[rev-vdW-DF2] CuAu-ordered InGaP2 (P-4m2), +3% biaxial strain in the (001) plane: volume per atom = 23.8 Å³ per atom
[PBEsol] rock-salt LiBr, at 10 GPa: volume per atom = 16.0 Å³ per atom; vs measured: LiBr (Fm-3m) at ambient pressure: volume 20.81 Å³/atom (diffraction)